Calculated properties

When Ti2NbN3 (C2/m) (C2/m order with 44% unlike pairs) is calculated with SevenNet-0 (machine-learned potential), the cell volume per atom is 10 Å^3/atom.

Experimentally, TaNO (P21/c) has a volume of 10.76 Å³/atom (diffraction). We ran DFT (LDA) on beta-TaNO and found that its cell volume per atom is 10 Å^3/atom.

When HgSnSb2Te5 (P3m1) is calculated with DFT (LDA), the cell volume per atom is 30 Å^3/atom.

In experiments on unstrained Cs2LiInCl6 (R-3m), the volume is 28.02 Å³/atom (diffraction). We ran DFT-r2SCAN on Cs2LiInCl6 (R-3m) (-0.8% biaxial strain in the (0001) plane) and found that its cell volume per atom is 28 Å^3/atom.

We ran DFT-r2SCAN on Pb8S7Se (P2/m, No. 10) (+1.5% biaxial strain in the (001) plane) and found that its cell volume per atom is 27 Å^3/atom.

We ran PBE+U on CuGaSSe (Cc, No. 9) and found that its cell volume per atom is 21 Å^3/atom.

When InN (P63mc) is measured, the volume is 15.39 Å³/atom (diffraction). We ran PET-OMat-S (machine-learned potential) on InN (F-43m) and found that its cell volume per atom is 16 Å^3/atom.

When Sn3Ge4C (P3m1, No. 156) is calculated with DFT-PBE, the cell volume per atom is 25 Å^3/atom.

We ran PET-OMAD-S (machine-learned potential) on Mg2GeSiN4 (I-4, No. 82) (at 5 GPa) and found that its cell volume per atom is 11 Å^3/atom.

When Nb2WMoSe8 (Pmm2, No. 25) is calculated with GFN1-xTB (tight binding), the cell volume per atom is 18 Å^3/atom.

When Mg2Cd2SeTe3 (R3m, No. 160) is calculated with SCAN, the cell volume per atom is 32 Å^3/atom.

We ran GFN1-xTB (tight binding) on Bi2Te2Se (R-3m, No. 166) (-3% biaxial strain in the (0001) plane) and found that its cell volume per atom is 28 Å^3/atom.

We ran DFT-PBEsol on In2Al2S5O (C2, No. 5) and found that its cell volume per atom is 18 Å^3/atom.

When WN (P-6m2) is measured, the volume is 10.23 Å³/atom (diffraction). When delta-WN is calculated with DFT-PBE, the cell volume per atom is 10 Å^3/atom.

We ran MACE-MPA-0+D3(BJ) (machine-learned potential) on PbZnSSe (P3m1, No. 156) and found that its cell volume per atom is 25 Å^3/atom.

We ran DFT-PBEsol on CoWP (Pnma, No. 62) (-0.5% uniaxial strain along [010]) and found that its cell volume per atom is 12 Å^3/atom.

We ran optB88-vdW on BiSbTe3 (P21/m, No. 11) and found that its cell volume per atom is 36 Å^3/atom.

When GdCo2Ge (Pnma) is calculated with PBE+U, the cell volume per atom is 16 Å^3/atom.

When TaNbN2 (Imm2, No. 44) is calculated with DFT-PBE, the cell volume per atom is 11 Å^3/atom.

When AuGaSeTe (P-3m1, No. 164) is calculated with PBE+D3(BJ), the cell volume per atom is 25 Å^3/atom.

We ran Stillinger-Weber (force field) on CdZn4S5 (R3m) (+1.5% uniaxial strain along [0001]) and found that its cell volume per atom is 21 Å^3/atom.

When NaBaZrBiO6 (I-4m2, No. 119) is calculated with MACE-MPA-0 (machine-learned potential), the cell volume per atom is 15 Å^3/atom.

We ran MACE-MPA-0 (machine-learned potential) on Ni8Ge3Si (Pmm2, No. 25) and found that its cell volume per atom is 12 Å^3/atom.

We ran PET-MAD-S 1.6 (machine-learned potential) on YPd3Ge (P4mm, No. 99) (+2% biaxial strain in the (001) plane) and found that its cell volume per atom is 19 Å^3/atom.